{"formula": "layered hexagonal AlN alloyed with Lu (4.17% of the cation sublattice), flat layers imposed", "case": "stress-free, Al46Lu2N48 SQS supercell, one configuration", "xc": "GGA-PBEsol", "remark": "not checked against measurements", "unit-cell dimension a [Å]": 3.327, "c [Å]": 4.178}
{"formula": "polar o-Hf0.5Zr0.5O2 co-doped with cation-site V (12.5%) and anion-site N (6.25%)", "case": "stress-free, Hf14Zr14V4O60N4 SQS supercell, one configuration", "xc": "r²SCAN+rVV10", "remark": "not checked against measurements", "unit-cell dimension a [Å]": 5.298, "unit-cell dimension along the b axis [Å]": 5.009, "c [Å]": 5.056}
{"formula": "HfO2:Gd (Pca2₁, 6.25% cation-site substitution, 1.56% of O sites vacant for charge balance)", "case": "(001) layer biaxially strained by 0%, one Hf30Gd2O63 quasirandom cell, no configurational averaging", "xc": "GGA-PBEsol", "remark": "not checked against measurements", "unit-cell dimension a [Å]": 5.247, "unit-cell dimension along the b axis [Å]": 5.036, "c [Å]": 5.075}
{"formula": "layered hexagonal (held flat) Ga0.75Sc0.25N with La on 16.7% of the cation sites", "case": "stress-free, one quasi-random Ga28Sc12La8N48 cell", "xc": "r²SCAN+rVV10", "remark": "not checked against measurements", "unit-cell dimension a [Å]": 3.559, "c [Å]": 4.815}
{"formula": "ZrBe2", "sg": "No. 191", "xc": "GGA-PBEsol", "remark": "the lattice has imaginary phonons at 295 K in one or more functionals", "length of lattice vector a [Å]": 3.7912, "lattice constant c [Å]": 3.2123, "experiment": "a = 3.82, c = 3.25 Å (AlB2 type)"}
{"formula": "GaN in the NaCl (B1) structure containing 4.17% calcium and 4.17% silicon on the metal sites", "case": "stress-free, Ga44Ca2Si2N48 SQS supercell, one configuration", "xc": "r²SCAN", "remark": "not checked against measurements", "unit-cell dimension a [Å]": 4.239}
{"formula": "Pt3Ga", "sg": "No. 127", "xc": "r²SCAN", "length of lattice vector a [Å]": 5.499, "lattice constant c [Å]": 7.917, "experiment": "a = 5.47, c = 7.89 Å (polycrystal)"}
{"formula": "TaReSi", "sg": "No. 46", "case": "axis convention c < a < b", "xc": "r²SCAN", "length of lattice vector a [Å]": 6.971, "length of lattice vector b [Å]": 11.512, "lattice constant c [Å]": 6.673, "experiment": "a = 6.972, b = 11.574, c = 6.657 Å (orthorhombic TiFeSi type, 300 K, powder XRD, on the paper's own axes)"}
{"formula": "polar Pca2₁ phase of Hf0.5Zr0.5O2 with 6.25 cat.% Ge", "case": "(001) layer biaxially strained by -1%, one Hf15Zr15Ge2O64 quasirandom cell, no configurational averaging", "xc": "r²SCAN", "remark": "not checked against measurements", "unit-cell dimension a [Å]": 5.249, "unit-cell dimension along the b axis [Å]": 4.978, "c [Å]": 5.094}
{"formula": "Hf/C co-substituted wurtzite Al0.75Sc0.25N (4.17% of cation sites Hf, 4.17% of anion sites C)", "case": "stress-free, Al34Sc12Hf2C2N46 SQS supercell, one configuration", "xc": "r²SCAN", "remark": "not checked against measurements", "unit-cell dimension a [Å]": 3.258, "c [Å]": 4.996}
{"formula": "TiBe", "sg": "Pm-3m", "xc": "RPBE", "length of lattice vector a [Å]": 2.957, "experiment": "a = 2.94 Å (B2, CsCl type, metastable phase, approximate stoichiometry)"}
{"formula": "layered hexagonal GaN alloyed with Er (16.7% of the cation sublattice), flat layers imposed", "case": "stress-free, Ga40Er8N48 SQS supercell, one configuration", "xc": "DFT-LDA", "remark": "not checked against measurements", "unit-cell dimension a [Å]": 3.392, "c [Å]": 4.663}
{"formula": "rutile TiO2", "case": "(001) film strained 25% of the way to the lattice of WO2, space group I-4, the ideal rutile cell's axes a ≤ b", "xc": "GGA-PBEsol", "remark": "not checked against measurements", "length of lattice vector a [Å]": 4.667, "length of lattice vector b [Å]": 4.667, "lattice constant c [Å]": 2.915, "cell volume divided by the number of formula units [Å^3]": 31.75}
{"formula": "polar orthorhombic (Pca21) ZrO2 with N on 3.12% of the anion sites and compensating vacancies on 1.56% of the O sites", "case": "(001) film at +2% biaxial strain, Zr32O61N2 cell", "xc": "r²SCAN", "remark": "not checked against measurements", "unit-cell dimension a [Å]": 5.387, "unit-cell dimension along the b axis [Å]": 5.176, "c [Å]": 5.059}
{"formula": "Mg-Ta co-doped h-BN-like AlN (25% Mg, 12.5% Ta of cation sites), constrained to be planar", "case": "+3% biaxial strain relative to the wurtzite phase's (0001) plane, one Al30Mg12Ta6N48 SQS cell", "xc": "GGA-PBEsol", "remark": "not checked against measurements", "unit-cell dimension a [Å]": 3.323, "c [Å]": 4.327}
{"formula": "perovskite phase of CaTiO3", "case": "Pnma phase, (110) film biaxially strained by -2%, pseudocubic setting with a ≤ b", "xc": "GGA-PBEsol", "remark": "not checked against measurements", "length of lattice vector a [Å]": 3.808, "length of lattice vector b [Å]": 3.808, "lattice constant c [Å]": 3.728, "cell volume divided by the number of formula units [Å^3]": 54.00, "average cation–anion–cation bond angle between linked octahedra [°]": 152.9, "largest absolute difference between a cell angle and 90° [°]": 2.4}
{"formula": "RP Ca3Ti2O7", "case": "(001) film at -2% biaxial strain, space group Cmc21, the ideal Ruddlesden-Popper cell's axes a ≤ b", "xc": "GGA-PBEsol", "remark": "not checked against measurements", "length of lattice vector a [Å]": 3.750, "length of lattice vector b [Å]": 3.750, "lattice constant c [Å]": 19.654, "cell volume divided by the number of formula units [Å^3]": 138.21, "average cation–anion–cation bond angle between linked octahedra [°]": 154.9}
{"formula": "rutile TiO2 with 2 Al for Ti and 1 O vacancy in 16 formula units", "case": "lowest arrangement found, (110) film at +1% biaxial strain, space group Cm, the ideal rutile cell's axes a ≤ b", "xc": "r²SCAN+rVV10", "remark": "not checked against measurements; the rutile cell can't hold a distortion that may lower it; for one orientation of the dopants", "length of lattice vector a [Å]": 4.579, "length of lattice vector b [Å]": 4.579, "lattice constant c [Å]": 2.970, "cell volume divided by the number of formula units [Å^3]": 31.13, "largest absolute difference between a cell angle and 90° [°]": 0.2}
{"formula": "lanthanum-doped zinc blende AlN, 8.33 at.% on the cation sublattice", "case": "stress-free, Al44La4N48 SQS supercell, one configuration", "xc": "GGA-PBEsol", "remark": "not checked against measurements", "unit-cell dimension a [Å]": 4.469}
{"formula": "indium-doped wurtzite AlN, 8.33% of cation sites, column-ordered along the c direction", "case": "Al44In4N48 cell at its equilibrium lattice parameters", "xc": "r²SCAN+rVV10", "remark": "not checked against measurements", "unit-cell dimension a [Å]": 3.138, "c [Å]": 5.035}
{"formula": "TiO2 (anatase, 8 f.u.) with Ti partially replaced by 1 In and 1 P", "case": "lowest-energy arrangement identified, unstressed, Cm, a ≤ b in the ideal anatase setting", "xc": "GGA-PBEsol", "remark": "not checked against measurements", "length of lattice vector a [Å]": 3.649, "length of lattice vector b [Å]": 3.775, "lattice constant c [Å]": 10.016, "cell volume divided by the number of formula units [Å^3]": 34.49, "largest absolute difference between a cell angle and 90° [°]": 0.3}
{"formula": "Hf0.5Zr0.5O2:Sr (Pca2₁, 6.25% cation-site substitution, 3.12% of O sites vacant for charge balance)", "case": "(001) layer biaxially strained by 0%, one Hf15Zr15Sr2O62 quasirandom cell, no configurational averaging", "xc": "GGA-PBEsol", "remark": "not checked against measurements", "unit-cell dimension a [Å]": 5.266, "unit-cell dimension along the b axis [Å]": 5.040, "c [Å]": 5.107}
{"formula": "HfAu", "sg": "No. 129", "xc": "r²SCAN", "length of lattice vector a [Å]": 3.491, "lattice constant c [Å]": 6.330, "experiment": "a = 3.46 Å (TiCu type (B11))"}
{"formula": "rock salt GaN with Mg on 4.17% of the cation sites and O on 4.17% of the anion sites", "case": "stress-free, one quasi-random Ga46Mg2N46O2 cell", "xc": "r²SCAN", "remark": "not checked against measurements", "unit-cell dimension a [Å]": 4.222}